Simulation summary

| Compound | Symmetry | Functional | B_0 [GPa] | measured |
|---|---|---|---|---|
| Ta₂Mn₃Ge | P3̄m1, no. 164 | r2SCAN | 241 | - |
| lead bismuth oxybromide | I4mm, no. 107 | r2SCAN+rVV10 | 56 | PbBiO2Br (tetragonal Sillen X, I4/mmm): bulk modulus 53 GPa (powder, 300 K, high-pressure synchrotron XRD) |
| La₆Gd₂O₁₁ | Pm, no. 6 | r2SCAN | 108 | - |
| Cu₂SiO₄ | P4₂/nnm, no. 134 | r2SCAN+U | 115 | - |
| CuFe₂HfC₂O₄F₁₂ | C2/c, no. 15 | r2SCAN+rVV10 | 57 | - |
| full-Heusler Fe₂TiGe | - | r2SCAN | 233 | - |
| La₄Mn₃AlSi₄B₁₂ | C222, no. 21 | r2SCAN | 123 | - |
| Zn2Fe3In6VO18 | P-62m | r2SCAN+U | 180 | - |